DFT results

| Formula | Space group | Case | Functional | Calculated minimum direct band gap [eV] | lab value |
|---|---|---|---|---|---|
| rock-salt NaBr | Fm-3m | at 0.5 GPa | HSE06 | 5.373 | NaBr (Fm-3m) at ambient pressure: band gap = 7.1 eV |